First-principles data

Formula  Symmetry  System  Theory  Remark  Result  experimental value
MgO  -  -  PBEsol  -  formation energy -2.79 eV/atom  formation enthalpy -597.98 kJ/mol, or -3.0988 eV/atom (298 K)
rhombohedral CdZnSi2O6  No. 146  ε_[1-100] = +3%, uniaxial  PET-OMAD-S (machine-learned potential)  -  energy relative to the unstrained cell 7.405 meV/atom; uniaxial stress, positive in tension 8.139 GPa  -
monoclinic ZrSi3O8  No. 12  -  PBEsol  -  density 4.656 g/cm³; mean distance to the nearest neighbour 1.815 Å; lattice constant a 8.587 Å; lattice constant b 5.771 Å; lattice constant c 4.372 Å; β of the conventional cell 92.52 °  -
rhombohedral InBP2  No. 160  -  PET-OMat-S (machine-learned potential)  -  shear modulus (Hill average) 44.11 GPa; Young's modulus (Hill average) 112.5 GPa; elastic constant C11 117.3 GPa; elastic constant C12 41.50 GPa; elastic constant C13 66.96 GPa; elastic constant C33 209.5 GPa  -
cubic ReCoCuPb  No. 216  -  MACE-MPA-0 (machine-learned potential)  without LO-TO splitting  highest zone-center phonon 175 cm-1  -
orthorhombic Ga3AlP4  No. 38  under biaxial strain of -1% in the (001) plane  PBE  -  electron effective mass 0.32 m_e  -
HgHfCO  P3m1  -  HSE06@PBE  -  calculated band gap 0.96 eV  -
monoclinic TaSi5C2Ge4  No. 6  -  LAK  doubtful  density of states within about 0.4 eV of the Fermi level 0.245 states/eV per atom  -
trigonal Pt3SSe5  No. 156  under biaxial strain of +1.5% in the (0001) plane  PBE+D3(BJ)  -  strain normal to the (0001) plane -2.064 %  -
orthorhombic InOF  No. 70  under biaxial strain of +1.5% in the (010) plane  PBE  -  lattice constant a 7.248 Å; lattice constant b 8.349 Å; lattice constant c 10.48 Å; density 6.278 g/cm³; mean distance to the nearest neighbour 2.169 Å; shortest distance from F to its first shell of neighbours 2.153 Å  InOF (Fddd): a = 7.039, b = 8.356, c = 10.186 Å (diffraction, on the paper's own axes); unstrained InOF (Fddd): density 6.6 g/cm³
tetragonal Hg4ZnTe5  No. 119  under biaxial strain of +1.5% in the (110) plane  PET-OMAD-S (machine-learned potential)  -  volume 33.5 Å³/atom  -
In2AlGaO6  R3  -  PET-MAD-S 1.6 (machine-learned potential)  -  volume 10.6 Å³/atom  -
rock-salt NbC  No. 225  -  PW91  -  density of states within about 0.2 eV of the Fermi level 0.373 states/eV per atom; mean Fermi velocity 7.980 10⁵ m/s  -
rhombohedral Mg2HfSiO6  No. 146  ε_[0001] = +2.4%, uniaxial  HSE06@PBE  -  calculated smallest direct gap 6.615 eV  -
monoclinic MgCdSn2O4  No. 6  -  MACE-MPA-0+D3(BJ) (machine-learned potential)  -  lowest optical phonon at the zone centre (negative if imaginary) 69.03 cm⁻¹  -
triclinic CuWO4  No. 2  under biaxial strain of -1.5% in the (010) plane  PBE  -  magnetic moment 0.17 μB/atom  -
monoclinic AsB3O6  No. 5  uniaxial [001] strain of +3%, laterally clamped  LDA  -  hole mass (harmonic mean over directions) 2.970 m_e; energy relative to the unstrained cell 5.267 meV/atom; uniaxial stress, positive in tension 5.749 GPa  -
tetragonal LuPb2AsO6  No. 123  -  r2SCAN  -  volume 13.5 Å³/atom  -
cubic NaBaTiBiO6  No. 216  ε_[001] = +1%, uniaxial  PBEsol  -  volume 13.5 Å³/atom  -
monoclinic AlPS2Te2  No. 5  +3% biaxial (001) strain at constant perpendicular cell length  PBE+D3(BJ)  without LO-TO splitting  highest zone-center phonon 510 cm-1  -
trigonal NiPtAsI  No. 156  at a pressure of 8 GPa  PBE  -  change in volume -8.968 %  -
rhombohedral SiC  No. 160  -  PBE  -  density of states within about 0.2 eV of the Fermi level 0.168 states/eV per atom  -
GaSe  -  sheet, +1.6% biaxial strain in its plane  LAK  -  energy relative to the unstrained cell 6.183 meV/atom; mean in-plane stress, positive in tension 1.929 N/m  -
GaAlN2  P3m1  +1% uniaxial strain along [11-20]  PBEsol  -  energy relative to the unstrained cell 0.987 meV/atom; uniaxial stress, positive in tension 2.980 GPa  -
cubic Na4Br3Cl  No. 221  -  BLYP  -  hole mass (harmonic mean over directions) 1.196 m_e  -
orthorhombic WMo2Si6  No. 21  ε_[010] = -1.6%, uniaxial  TPSS  -  volume 13.2 Å³/atom  -
trigonal In2Ga2SSe3  No. 156  at a pressure of 0.5 GPa  PBE+D3(BJ)  -  calculated smallest direct gap 0.535 eV  -
B2 MnZn  Pm-3m  -  PBE  -  bulk modulus 97 GPa  -
SbInSe2Te  -  2D form, +1% in-plane biaxial strain  WC  -  calculated band gap 0.16 eV  -
cubic Ca2TiSiO6  No. 225  under biaxial strain of +3% in the (001) plane  r2SCAN  -  volume 10.6 Å³/atom  unstrained Ca2TiSiO6 (Fm-3m): volume 10.17 Å³/atom (diffraction)
monoclinic ZrWTe4  No. 10  -  r²SCAN+rVV10  -  volume 27.7 Å³/atom  -
hexagonal La2Ni8InGa  No. 187  -  MACE-MPA-0 (machine-learned potential)  -  lowest optical phonon at the zone centre (negative if imaginary) 29.78 cm⁻¹  -